First-principles data

Pb₃S₂Se(10-10) surface (space group P-3m1), 14.6 Å thick film | HSE03 | ionisation energy: 4.98 eV
Cd6SSe5 (space group P3m1), As substituting for Se (site 3 of 5), 1 in 15 | r2SCAN+rVV10 (remark: doubtful: it includes the strain energy of another functional's geometry) | energy of substitution: 2.24 eV
Sr₄Se₃S (space group Pm-3m) | DFT-LDA | isotropic aggregate VP: 4.566 km/s | S-wave velocity of the polycrystalline material: 2.671 km/s | elastic-constant Debye temperature TD: 290.0 K
zinc silicon nitride (ZnSiN₂) (space group R3m), (11-20) facet, 6.1 Å thick film | PBE+D3(BJ) | ionisation energy: 5.58 eV
Hf₂Pt₂SeS₃Te₄, freestanding sheet | PET-OMAD-S (machine-learned potential) | ΔE_mix vs. isostructural 2D HfPtS₂Te₂ and 2D HfPtSe₂Te₂: -12.06 meV/atom
chalcopyrite beryllium silicon nitride, neutral Be-on-Si antisite defect (BeSi), 32 atoms per supercell | r²SCAN | calculated width of the largest electronic gap close to EF: 4.035 eV | calculated occupied-unoccupied gap: 0.000 eV
GeSi₂N₄ (space group Pm), C on the N site (CN) (site 4 of 8), 1 of 16 replaced | PBE+D3(BJ) | total magnetic moment per cell: 1 μ_B | largest atomic spin magnetic moment: 0.564 μ_B
CoAuAl₃ (space group P3m1) | PET-OMat-S (machine-learned potential) (remark: without LO-TO splitting) | highest optical phonon frequency at Γ: 352 cm^-1
PdSeS(100) surface (space group P2₁2₁2₁), 8.4 Å thick film | GGA-PBEsol | surface energy γ: 0.74 J/m^2
defect chalcopyrite HgIn₂Te₄, neutral H in an interstitial position (Hᵢ), relative to the pure elements, supercell of 35 atoms | PET-OMat-S+D3(BJ) (machine-learned potential) | ΔEf: 0.66 eV
pre-perovskite PbTiO3 (space group I4/m), In substituting for Pb, 1 in 8 | GGA-PBE | a: 12.68 Å | c-axis lattice parameter: 3.783 Å | avg. dopant–NN distance (5 neighbors): 2.341 Å | ΔV_atom/V_atom: -0.606 %
Pb₃Sn₂S₅(010) surface (space group C2/m), 4.2 Å thick film | GGA-PBEsol (remark: doubtful: it includes the strain energy of another functional's geometry) | surface energy γ: 0.24 J/m^2
Al₅GaAs₆ (space group P31m) | HSE06@PBE | calculated Eg: 2.00 eV
3C-elemental silver, neutral N in an interstitial position (Nᵢ), 27 atoms per supercell | GGA-PBE (remark: doubtful: the k-mesh, or the interpolation on it, may be too coarse) | mean density of states in a window of roughly ±0.4 eV centred on EF: 0.326 states/eV per atom
lutetium niobate (LuNbO₄) (space group I4₁/amd), (110) facet, 5.0 Å thick film | r²SCAN | calculated Eg: 4.26 eV
orthorhombic nickel monosilicide(001) surface (space group Pnma), 11.3 Å thick film | SevenNet-l3i5 (machine-learned potential) | surface energy γ: 1.69 J/m^2
β-tin(110) surface, 4.2 Å thick film | DFT-LDA | WF: 4.71 eV; vs expt.: Sn (I41/amd): work function 4.3 eV (clean surface)
HfZr₂SeS₅, freestanding sheet | GGA-PBEsol | calculated Eg: 0.90 eV
RuC2 (space group Pmmn) | optB88-vdW | mean density of states in a window of roughly ±0.2 eV centred on EF: 0.646 states/eV per atom
Ta₂MoCo(110) surface (space group Fm-3m), 6.7 Å thick film | MACE-MPA-0 (machine-learned potential) | surface energy γ: 2.47 J/m^2
stannous oxide (SnO) (space group Pnma), freestanding sheet, 1-layer | HSE | conduction band minimum below the vacuum level: 2.58 eV; vs expt.: SnO (P4/nmm): electron affinity 3.8 eV (printed film about 4 nm thick, UPS)
Pt₂NiCuAl₅ (space group P3m1) | MACE-MPA-0 (machine-learned potential) (remark: without LO-TO splitting) | highest optical phonon frequency at Γ: 293 cm^-1
Ba2F2BrI (space group P4mm) | GGA-PBEsol | static dielectric constant κ: 9.6
VNbO5 (space group C2/m) | r²SCAN (remark: doubtful) | direction-averaged hole mass mh (harmonic mean): 4.239 mₑ
MgZn₄O₅ (space group R-3m), neutral Mg vacancy defect (VMg), relative to the pure elements, supercell of 40 atoms | PBEsol+D3(BJ) (remark: doubtful: it includes the strain energy of another functional's geometry) | ΔEf: 7.42 eV
rock salt hafnium mononitride | r²SCAN | volume per atom: 11.6 Å³/atom; vs expt.: volume 11.53 Å³/atom (diffraction)
half-Heusler YNiBi(110) surface, 13.5 Å thick film | GGA-PBEsol | WF: 3.58 eV
GaAl₂Sb₃ (space group P3m1), neutral Sb vacancy defect (VSb) (next to 1 Al and 3 Ga), relative to the pure elements, supercell of 24 atoms | PBEsol+D3(BJ) (remark: doubtful: it includes the strain energy of another functional's geometry) | ΔEf: 3.28 eV
Mo2SiGe (space group P21), (100) surface, 9.9 Å film | GGA-PBEsol | WF: 4.38 eV
LiAlO2 (space group P41212), neutral Al interstitial, 32-atom cell, from the pure elements | r²SCAN (remark: doubtful: it includes the strain energy of another functional's geometry) | ΔEf: 5.01 eV
RhCoAl2 (space group P4/mmm) | GGA-PBE | a: 2.941 Å | c-axis lattice parameter: 5.826 Å
6R-lead diiodide, freestanding sheet, 2-layer slab | DFT-LDA | cleaving energy: 0.12 J/m^2